WSiGe(010) surface in Pmmn, no. 59, 8.1 Å thin film by PET-MAD-S 1.6 (machine-learned potential) -> surface energy 1.65 J/m2
TaNbSe2Te2 in P-6m2, Sb substituting for Se, 1 in 8 by PBE+D3(BJ) -> substitution energy 1.80 eV
nickel trialuminide(010) surface in C2/m, no. 12, 4.2 Å thin film by DFT-LDA -> calculated band gap 0.00 eV; vs experiment: bulk NiAl3 (Pnma): band gap = 0 eV (metallic, no gap)
hexagonal tungsten monocarbide, neutral carbon interstitial, biaxially strained by +0.5% in the (0001) plane, cell of 36 atoms by GGA-PBE -> density of states within about 0.4 eV of the Fermi level 0.139 states/eV per atom
TiPtSi2(010) surface in Pmc21, no. 26, 6.6 Å thin film by PET-OMat-S (machine-learned potential) -> surface energy 1.52 J/m2
aluminium antimonide(110) surface, 8.7 Å thin film by r2SCAN meta-GGA -> ionization energy 5.11 eV; vs experiment: ionisation energy = 5.15 eV (single crystal, (110) face, photoelectric threshold)
GaAl2P3 in P3m1, (11-20) surface, 5.8 Å film by HSE06@PBE -> ionization energy 6.08 eV
EuZn2PAs(11-20) surface in P3m1, no. 156, 8.2 Å thin film by GGA-PBEsol -> surface energy 0.82 J/m2
Rb3NbO8 in I-42m, no. 121, neutral oxygen vacancy (5-fold site), calculated in a cell of 24 atoms by GGA-PBE -> mean outward shift of the defect site's first shell of neighbours -0.630 Å, largest shift of a host atom 0.633 Å
HfMoFe2Sb2(11-20) surface in R3m, no. 160, 8.4 Å thin film by GGA-PBEsol (remark: doubtful) -> surface energy 2.08 J/m2
zinc-blende CdTe in F-43m, (110) surface, 9.4 Å film by PET-OMAD-S (machine-learned potential) -> surface energy 0.25 J/m2
In4Se3S in Pm, no. 6 by r²SCAN+D4 -> mean electron effective mass 0.14 m_e
CuInW2O8 in C2/c, no. 15 by GGA-PBEsol -> mean distance from In to its 6 nearest neighbours 2.164 Å
Mo2CuNiAl8 in P4/mmm, no. 123 by SevenNet-l3i5 (machine-learned potential) -> volume 17.5 Å³/atom
orthorhombic SrCuO2 by DFT-LDA -> calculated band gap 0.00 eV; vs experiment: band gap = 1.42 eV (single crystal, 300 K, polarized absorption)
Cd6SeS5 in P31m, no. 157 by DFT-LDA -> hole mass (harmonic mean over directions) 0.257 m_e
Pt2GeSi in Pmn21, no. 31 by MACE-MPA-0 (machine-learned potential) -> formation energy -0.59 eV/atom
θ-TaN in P-6m2, (11-20) surface, 10.2 Å film by GGA-PBEsol -> calculated band gap 0.00 eV; vs experiment: bulk TaN (ε, hexagonal, P-62m): band gap = 0 eV (a metal, no gap)
GeSc2Se2Te2(010) surface in Imm2, no. 44, 14.2 Å thin film by GGA-PBEsol -> electron affinity 4.32 eV
ZrTe2 in P-3m1, sheet, 1 layer by DFT-LDA -> cleavage energy 0.35 J/m2
tetragonal zirconium(IV) oxide by vdW-DF -> formation energy -3.62 eV/atom; vs experiment: ZrO2 (monoclinic, P21/c): formation enthalpy = -261.5 kcal/mol (298 K)
Hf2ZrS5Se in P3m1, no. 156, antimony-on-selenium substitution, on 1 of 4 sublattice sites by DFT-LDA (remark: doubtful: it includes the strain energy of another functional's geometry) -> substitution energy 2.30 eV
MgZnO2 in P-6m2, no. 187, nitrogen-on-oxygen substitution (next to 3 Mg and 2 Zn), 6.25% N-doped by r2SCAN meta-GGA -> lattice constant a 3.485 Å, lattice constant c 4.254 Å, mean distance from the doped site to its 5 nearest neighbours 2.058 Å, change in volume per atom 0.248 %
HfZr2N3(110) surface in I4/mmm, no. 139, 9.1 Å thin film by PET-OMAD-S (machine-learned potential) -> surface energy 1.43 J/m2
YAl3F12 in Im-3m, no. 229 by r2SCAN meta-GGA -> density 2.992 g/cm³, mean distance to the nearest neighbour 1.808 Å, lattice constant a 7.615 Å, mean distance from Y to its 6 nearest neighbours 2.096 Å, mean distance from Al to its 6 nearest neighbours 1.840 Å
Ga3AlO6 in R3, no. 146, indium-on-aluminum substitution, on 1 of 4 sublattice sites by r2SCAN meta-GGA -> calculated widest gap near the Fermi level 3.282 eV, calculated gap between filled and empty levels 3.282 eV; vs experiment: Al0.5Ga1.5O3 (alloy, monoclinic beta, C2/m): band gap = 5.15 eV (film, XPS energy loss onset)
ScGa2AlO6 in Cm, no. 8, neutral gallium vacancy (site 2 of 2), 30-atom host supercell, chemical potentials taken from the elemental phases by revPBE (remark: doubtful: it includes the strain energy of another functional's geometry) -> formation energy 8.13 eV
W2MoReSe8, two-dimensional (2D) nanosheet by GGA-PBEsol -> work function 3.73 eV
KRbSn2O3 in R-3m, no. 166, neutral tin vacancy, calculated in a cell of 28 atoms by GGA-PBEsol (remark: doubtful: the moment doesn't fit the electron count, so bands are partly filled on this k-mesh) -> net spin moment of the cell 1.005 μB, largest spin moment on one atom 0.063 μB
D019 MoCo3(10-10) surface, 13.3 Å thin film by GGA-PBE -> net magnetic moment 0.35 μB/atom
CsRbF2 in P4/mmm by AM05 (remark: doubtful: it includes the strain energy of another functional's geometry) -> energy of mixing from RbF and CsF in the Fm-3m structure 12.61 meV/atom
RuCuAl4 in R-3m, no. 166, neutral copper-on-ruthenium antisite defect, 24-atom host supercell, chemical potentials taken from the elemental phases by DFT-LDA (remark: doubtful: it includes the strain energy of another functional's geometry) -> formation energy 0.34 eV